Calculated properties

1. orthorhombic Y₂IrSi in Amm2, [001] axis strained uniaxially by +1%: DFT-PBEsol (remark: without LO-TO splitting) highest-frequency Γ mode without LO–TO splitting 331 1/cm
2. tetragonal ordered ScMg₀.₅Zn₀.₅ in P4/mmm: DFT-PBEsol (remark: without LO-TO splitting) highest-frequency Γ mode without LO–TO splitting 249 1/cm
3. tetragonal AgZnVO₄ in I-4, (100) biaxial strain, ε = -0.8%: DFT-PBEsol (remark: without LO-TO splitting) highest-frequency Γ mode without LO–TO splitting 829 1/cm
4. tetragonal BeSiSb₂ in I-42d: r2SCAN+SOC formation energy per atom 0.03 eV atom⁻¹
5. tetragonal SrHfO3 in I4/mcm, +1.5% biaxial strain in the (100) plane: DFT-PBEsol calculated minimum direct energy gap 3.878 eV; vs lab value: SrHfO3 (Pnma): band gap = 6.1 eV (film, spectroscopic ellipsometry)
6. HgZn5Se2Te4 in P3m1: PET-OMAD-S (machine-learned potential) (remark: without LO-TO splitting) highest-frequency Γ mode without LO–TO splitting 223 1/cm
7. Ga3Al2N4P in R3m, +1% biaxial strain in the (10-10) plane, other dimensions held: PET-OMAD-S (machine-learned potential) elastic strain energy 2.895 meV atom⁻¹, mean in-plane stress (negative in compression) 3.621 GPa
8. Hf3Au2 in I4/mmm: optB86b-vdW cell volume per atom 19.7 Å3/atom
9. tetragonal LiY₂AuO₂Te₂ in P-4m2, +2.4% strain along the [100] axis, no transverse cell relaxation: HISS (remark: without LO-TO splitting) highest-frequency Γ mode without LO–TO splitting 478 1/cm
10. Na2HgSnSSe3 in Cm: r2SCANh calculated minimum direct energy gap 1.690 eV
11. MgSc3Co2 in P4/mmm: DFT-PBEsol theoretical density 4.394 g/cm3, ⟨dNN⟩ 2.722 Å, lattice parameter a 3.108 Å, length of lattice vector c 10.84 Å, mean distance between the cobalt site and the 8 closest atoms 2.670 Å
12. rhombohedral V₂CoC in R3m, cell parameters taken from V₂IrC: DFT-r2SCAN (remark: doubtful) total magnetic moment per atom 0.21 μB/atom
13. tetragonal AlB₄N₅ in I-4m2, (001) biaxial strain, ε = -2.25%: DFT-HSE06 calculated minimum direct energy gap 5.404 eV
14. monoclinic Sr₂PdPtBi₂ in Pc: DFT (LDA) density of states N(E) averaged over approximately EF ± 0.4 eV 0.455 states/eV per atom
15. tetragonal CaY₂Cu₂Au in I4mm, cell parameters taken from CaY₂Pt₂Au: DFT-r2SCAN (remark: without LO-TO splitting) highest-frequency Γ mode without LO–TO splitting 204 1/cm
16. trigonal Ba₃SrNb₂O₉ in P-3m1: DFT-HSE06 calculated bandgap energy 4.45 eV